| formula | symmetry | case | method | result | observed |
|---|---|---|---|---|---|
| CrTaO4 | I41md | - | PBE+U | calculated E_g 2.04 eV | CrTaO4 (alloy, P42/mnm): band gap = 2.82 eV (UV-vis diffuse reflectance) |
| Ca2AlF7 | Cc | - | PBE | density ρ 3.09 g/cm3; energy above the lowest-energy combination of other phases 51 meV per atom; cohesion energy 5.26 eV/atom | - |
| AuAlS2 | R-3m | - | r2SCAN | ε_∞ (r2SCAN) 7.12 | - |
| Hg4CdO4 | C2/m | - | r²SCAN+rVV10 | mean atomic volume 16.7 A^3/atom | - |
| NaSbS2 | Cc | - | rev-vdW-DF2 | magnetization M 0.00 Bohr magnetons per atom | - |
| Cs2Al2As2O7 | P-3m1 | - | r2SCAN | E_f -2.24 eV/atom | - |
| CsTaO2F2 | P-62m | - | r²SCAN+rVV10 | bulk elastic modulus 50 GPa | - |
| TaW4B3 | I4/mcm | no spin | r2SCAN | calculated E_g 0.00 eV | - |
| NaBaTiNbO6 | F-43m | - | r2SCAN | E_f -3.05 eV/atom | - |
| Co3CrO5(OH)3 | Pm | - | r2SCAN | magnetization M 0.00 Bohr magnetons per atom | - |
| beta-TeO2 | Pbca | - | r2SCAN | mean atomic volume 15.9 A^3/atom | volume = 15.36 Å³/atom (diffraction) |
| tavorite-type lithium iron sulfate fluoride | - | start: r²SCAN | spin-polarised G₀W₀@r²SCAN (with PBEsol+U's spin-orbit coupling added) | G0W0 quasiparticle band gap including spin-orbit coupling (r2SCAN starting point) 4.89 eV; exchange splitting of the conduction band edge from G0W0 on top of r2SCAN including spin-orbit coupling 0.00 eV; position of the lowest empty d state relative to the CBM from r²SCAN-based G₀W₀ with spin-orbit coupling 0.00 eV | - |
| La3Ta2P2N4 | I4/mmm | - | r2SCAN | E_f -1.55 eV/atom | - |
| CsMn2F6 | Imma | - | r²SCAN+U | E_f -2.97 eV/atom | - |
| tungsten(IV) selenide (WSe2) | R3m | - | r²SCAN with spin-orbit coupling | VBM spin splitting (r2SCAN) 0.000 meV; valence-band-edge Rashba constant calculated with r²SCAN 0.00 eV Å; r2SCAN spin splitting at the conduction band minimum 193 meV; ΔE_valley (VBM, r2SCAN) 0.000 meV | - |
| Co5Se4I2 | P-3m1 | - | r²SCAN+rVV10 | mean atomic volume 19.0 A^3/atom | - |
| Sc2CF2 | P-3m1 | - | r2SCAN | magnetization M 0.00 Bohr magnetons per atom | - |
| MnSbO4 | P2/c | - | PBEsol | magnetization M 0.00 Bohr magnetons per atom | - |
| Cs2MoO2F4 | Imm2 | - | r²SCAN+rVV10 | mean atomic volume 20.2 A^3/atom | - |
| iron(III) titanate (Fe2TiO5) | C2/c | transition: Néel | r²SCAN+U fit to orders | mean-field T_N from exchange constants fitted to magnetic orderings 619 K; Curie-Weiss temperature from energy mapping -620 K; magnon bandwidth W from a fit to the energies of magnetic configurations 67 meV; magnon velocity v_m by energy-mapping analysis 19.7 km/s | - |
| YCuOS | P4/nmm | - | r2SCAN | calculated E_g 1.95 eV | - |
| Li5TaO5 | I-4 | - | r2SCAN | ε_∞ (r2SCAN) 3.54 | - |
| Zn2Ni3F12 | R-3 | - | r²SCAN+U | mean atomic volume 11.2 A^3/atom | - |
| Mg2Ti2C | R-3m | no spin | r2SCAN | shear modulus of elasticity 44 GPa; E 113 GPa | - |